Computed values

Crystal  Symmetry  Case  Functional  Remark  Maximum zone-center phonon frequency (no LO-TO splitting) [cm⁻¹]  expt.
Na2H4GaO4Cl  P4/nmm  -  MACE-MPA-0+D3(BJ) (machine-learned potential)  without LO-TO splitting  3517  -
orthorhombic ZrTa2C  Cmmm, No. 65  -  GGA-PBEsol  without LO-TO splitting  750  -
trigonal ordered Cd0.5Hg0.5S0.5Te0.5  P3m1, No. 156  (11-20) biaxial strain, ε∥ = +1.5%, ε⊥ = 0  r²SCAN  without LO-TO splitting  224  -
tetragonal NaIn3As2S2  P-4m2, No. 115  -  PET-MAD-S 1.6 (machine-learned potential)  without LO-TO splitting  293  -
orthorhombic In4BP4Sb  Imm2, No. 44  -  GAM  without LO-TO splitting  439  -
tetragonal Hf2TaWCr8  P-4m2, No. 115  -  GGA-PBEsol  without LO-TO splitting  409  -
tetragonal PbTa7O9  P4/mmm, No. 123  -  MACE-MPA-0 (machine-learned potential)  without LO-TO splitting  430  -
urea phase I (CH4N2O)  -  6 GPa  rVV10  without LO-TO splitting  3477  CH4N2O (P-421m): highest zone-centre phonon 3453 cm⁻¹ (film, FTIR transmission)
tetragonal TiCo2Sn  P4/mmm, No. 123  -  GGA-PBEsol  without LO-TO splitting  272  -
Li2MgCl2Br2  Cmmm  -  GGA-PBEsol  without LO-TO splitting  370  -
orthorhombic Ba2SrAg3In9  Fmm2, No. 42  -  PET-MAD-S 1.6 (machine-learned potential)  without LO-TO splitting  171  -
rock-salt YN  Fm-3m, No. 225  (110) biaxial strain, ε∥ = +1.6%, ε⊥ = 0  DFT-LDA  without LO-TO splitting  195  -